First-principles data

| Crystal | Space group | System | measured | Method | Calculated VBM–CBM gap [eV] |
|---|---|---|---|---|---|
| NbIrAgPt | Pmmm | on the lattice of NbIrRhPt | - | HSE03 | 0.00 |
| rocksalt ScS | Fm-3m | under uniaxial strain of +3.6% in the [110] direction, other dimensions fixed | unstrained ScS (Fm-3m): band gap 0 eV (a metal, no gap) | LDA | 0.00 |
| defect chalcopyrite ZnGa₂Te₄ | I-4 | - | band gap 1.35 eV (defect chalcopyrite, 298 K, structure assignment uncertain) | B3LYP | 2.08 |
| cubic Cs₂ZnSnCl₆ | Fm-3m | - | - | DD-RSH-CAM | 3.63 |